Calculated properties

Within r2SCAN, pyrochlore bismuth pyrotitanate is found to have a calculated smallest direct gap of 3.063 eV. When it is measured, the band gap is 2.8 eV (pyrochlore, approximate). Within SevenNet-l3i5 (machine-learned potential), orthorhombic Ba₂ZrTiS₆ in Pmm2, No. 25 is found to have a volume of 24.5 Å³/atom. ZrGeSi2O8 in C2/m (at 2 GPa) was studied in r2SCAN, where its lattice constant a equals 8.745 Å, its lattice constant b equals 5.797 Å, its lattice constant c equals 4.413 Å, its density equals 5.168 g/cm³, its mean distance to the nearest neighbour equals 1.819 Å and its shortest distance from O to its first shell of neighbours equals 1.754 Å. B2 ScRu in Pm-3m, No. 221 (ε_[001] = -1.2%, uniaxial) was studied in PBE, where its density of states within about 0.2 eV of the Fermi level equals 0.958 states/eV per atom, its mean Fermi velocity equals 4.969 10⁵ m/s, its energy relative to the unstrained cell equals 1.549 meV/atom and its uniaxial stress, positive in tension equals -2.379 GPa. Within PBEsol, tetragonal BFN in P4/mmm, No. 123 (+1.6% isotropic strain within the (110) plane) is found to have a strain normal to the (110) plane of -0.899 %. Within PBEsol, trigonal In₃P₂As in P3m1, No. 156 (remark: doubtful: the gap is so narrow that the bands may be crossed or inverted) is found to have a calculated band gap of 0.14 eV. orthorhombic TiGeSi in F222, No. 22 (-0.5% isotropic strain within the (001) plane) was studied in PBE, where its volume equals 15.1 Å³/atom. orthorhombic WMo₂ReS₈ in Imm2, No. 44 (+0.8% isotropic strain within the (010) plane) was studied in rev-vdW-DF2, where its density of states within about 0.4 eV of the Fermi level equals 0.243 states/eV per atom. Within LDA, monoclinic Pb₂SnTiO₆ in P2₁/c, No. 14 (+3% isotropic strain within the (001) plane) is found to have a calculated band gap of 1.38 eV. Within LDA, trigonal V₂Pt₃SSe₉ in P3m1, No. 156 is found to have a magnetic moment of 0.16 μB/atom. SrPbSn2O6 in P4/mmm was studied in HSE03, where its calculated smallest direct gap equals 3.277 eV. Within r2SCAN, orthorhombic niobia in Pmmn, No. 59 (+1.5% isotropic strain within the (010) plane) is found to have a volume of 14.3 Å³/atom. When unstrained Nb2O5 (C2/c) is measured, the volume is 11.91 Å³/atom (diffraction).